When Cr1 Ga2 Ir2 Ni1 Ti2 (space group P-4m2) is calculated with PBEsol, the net magnetic moment is 0.13 μB per atom.

We ran AM05 on Ni1 Sn1 (space group C2/m) and found that its calculated band gap is 0.00 eV.

When C14H14N4O6 (space group P-1) (at 3 GPa) is calculated with r2SCAN+D3(BJ) (remark: doubtful), the mean electron effective mass is 3.15 electron masses.

We ran vdW-DF-cx on Mg5SSe4 (space group Immm) and found that its volume is 20.3 Å³ per atom.

We ran MACE-MPA-0 (machine-learned potential) on body-centered cubic wolfram (-1.5% [110] uniaxial strain, lateral dimensions fixed) and found that its energy relative to the unstrained cell is 6.675 meV/atom and its uniaxial stress, positive in tension is -9.129 GPa.

When Cd1 Pb6 S7 (space group I4/mmm) (+1% biaxial strain in (001), no Poisson relaxation) is calculated with r2SCAN, the mean distance to the nearest neighbour is 2.768 Å, the shortest distance from Cd to its first shell of neighbours is 2.601 Å and the longest distance from Cd to its first shell of neighbours is 3.000 Å.

We ran r2SCAN on In1 V3 (space group P4/mmm) and found that its elastic constant C13 is 109.6 GPa, its elastic constant C33 is 215.8 GPa, its elastic constant C44 is 77.66 GPa, its Poisson's ratio (Hill average) is 0.288, its longitudinal speed of sound in a polycrystal is 5.862 km/s and its transverse speed of sound in a polycrystal is 3.197 km/s.

When Ge1 Hf2 O8 Si1 (space group I-4) (+0.5% equibiaxial strain in (001)) is calculated with SevenNet-0 (machine-learned potential), the volume is 10.2 Å³ per atom.

When V2O5 (space group Pbam) (+3% shear strain between [010] and [001]) is calculated with HSE06, the calculated smallest direct gap is 2.570 eV. As measured, unstrained V2O5 (Pmmn) has a smallest direct gap of 2.3 eV (powder, diffuse reflectance).

We ran r2SCAN on Al1 O6 Sc1 Y2 (space group C2/m) and found that its volume is 11.3 Å³ per atom.

We ran r2SCAN+D3(BJ) on C4H12CuN2O6 (space group C2/c) and found that its net magnetic moment is 0.04 μB per atom.

We ran r2SCAN on Cu1 F1 Se1 Sr1 (space group P4/nmm) and found that its calculated band gap is 1.76 eV. In experiments on Cu1 F1 Se1 Sr1 (P4/nmm), the optical gap is 2.8 eV (at an unstated temperature, by optical transmission, on a film).

When BFN (space group P4/mmm) (initialized in the P4/mmm phase) is calculated with LDA, the density of states within about 0.2 eV of the Fermi level is 0.270 states/eV per atom, the spin polarisation near the Fermi level is -42.08 % and the largest spin moment on one atom is 3.237 μB.

We ran GW (G₀W₀@r2SCAN) on gold trichloride (space group P2_1/c) (+0.75% equibiaxial strain in (001)) and found that its onset of strong absorption (10 per μm) is 3.530 eV, its reflectance at 589 nm is 13.67 %, its refractive index at 589 nm is 2.173, its extinction coefficient at 589 nm is 0.000, its refractive index at 193 nm is 1.529 and its extinction coefficient at 193 nm is 1.240.

When Ba6 Ni5 O15 (space group R32) (+1% equibiaxial strain in (10-10)) is calculated with AK13, the largest spin moment on one atom is 1.608 μB.

We ran LDA on Ag2 Cu2 Pt3 (space group C2/m) (constrained to the Co3Ag2Cu2 lattice) and found that its density of states within about 0.2 eV of the Fermi level is 0.487 states/eV per atom.